## Ga5AlPN2As3 (Pm)
PET-MAD-S 1.6 (machine-learned potential) results
V/N: 18.1 A^3/atom

## rock-salt zinc oxide (Fm-3m, #225)
vdW-DF-cx results
V/N: 9.8 A^3/atom
observed: ZnO (P63mc): volume 11.90 Å³/atom (293 K, diffraction)